DFT results

(001)-oriented BaAg4As2 surface (space group #136), 10.7 Å thick layer | HISS | calculated band-gap energy 0.00 eV
IrSbTe (space group P213) | HSE06 | calculated band-gap energy 1.25 eV
tetragonal SrTiO3 | GW (G0W0@HSE06) | calculated band-gap energy 3.74 eV; vs experimental value: band gap 3.25 eV (perovskite, single crystal, 8 K, time-gated photoluminescence)
In5GaPAs5 (space group Cm) | HSE06 | calculated band-gap energy 0.62 eV